Calculations on a Ti2SiGe(010) slab (C2/m) (5.4 Å thick film) with DFT-PBEsol yield a surface energy σ of 1.84 J/m².

With PW91, we obtain for an AgAl3(010) slab (C2/m) (8.9 Å thick film) an electronic DOS in a window of about ±0.2 eV centered on the Fermi energy of 0.349 states/eV per atom.

Calculations on the (11-20) surface plane of lithium gallium sulfide (LiGaS2) (P3m1) (11.4 Å thick film) with PBE0@PBE yield a calculated direct gap Eg,dir of 3.450 eV. Experiment gives bulk LiGaS2 (Pna21) a band gap of 3.93 eV (300 K, optical absorption).

With DFT-PBE, we obtain for a 2D sheet of cadmium(II) bromide (CdBr2) an ionization potential of 7.29 eV.

Calculations on a 2D sheet of In4S3Te3 (Cm) (1-layer) with PBE+D3(BJ) yield a cleaving energy of 0.38 J/m².

Calculations on an In4GaPAs4(100) slab (I-4m2) (6.3 Å thick film) with DFT-PBEsol yield a surface energy σ of 0.63 J/m².

Calculations on a L12 TiPt3(111) slab (Pm-3m) (4.5 Å thick film) with DFT (LDA) yield an electronic DOS in a window of about ±0.2 eV centered on the Fermi energy of 1.137 states/eV per atom.

With DFT (LDA), we obtain for Br at the Se position (Br_Se) (site 6 of 6) in WMoSSe3 (P3m1) (1 out of 18) a calculated largest spacing between adjacent energy levels near the Fermi level of 0.410 eV and a calculated energy separation between the highest filled and lowest empty states of 0.000 eV.

Calculations on a LaNi2Si(11-20) slab (R-3m) (6.0 Å thick film) with DFT-PBEsol yield a work function Φ of 3.72 eV.

Calculations on the neutral He interstitial (He_i) in titania-II (Pbcn) (24-atom simulation cell) with hybrid DFT (HSE06) yield a calculated largest spacing between adjacent energy levels near the Fermi level of 4.095 eV and a calculated energy separation between the highest filled and lowest empty states of 4.095 eV. As measured, TiO2 (Pbcn) has an optical gap of 3.18 eV (nanostructure, roughly, taken as an indirect gap, at an unstated temperature, by EELS and diffuse reflectance, on a nanocrystalline powder).

Calculations on a 2D sheet of W2S3Se (P21/m) (1-layer) with TPSS (remark: doubtful) yield an electron affinity (EA) of 3.50 eV.

With DFT (r2SCAN), we obtain for a neutral Pb-on-Li antisite (site 6 of 6) in KNaLi6Pb2O8 (P1) (36-atom cell) a mean outward relaxation of the nearest neighbours around the defect of 0.276 Å and a largest displacement of a host atom of 0.510 Å.

Calculations on Fe2Co3Ni3 (Pmmm) with DFT-PBE (remark: doubtful: it includes the strain energy of another functional's geometry) yield a ΔEf of -0.03 eV/atom.

Calculations on a neutral Ti-on-Ga antisite (Ti_Ga) in YTi2Ga4 (I4/mmm) (28-atom cell, chemical potentials of the pure elements) with DFT (LDA) yield a defect formation energy of 1.17 eV.

With DFT (LDA), we obtain for CaHfO2F2 (R3m) (remark: doubtful) an orientationally averaged effective hole mass (harmonic average) of 2.491 m₀.

With DFT (LDA), we obtain for SbGaSe2Te (Pm) (remark: doubtful: it includes the strain energy of another functional's geometry) a ΔEf of -0.23 eV/atom.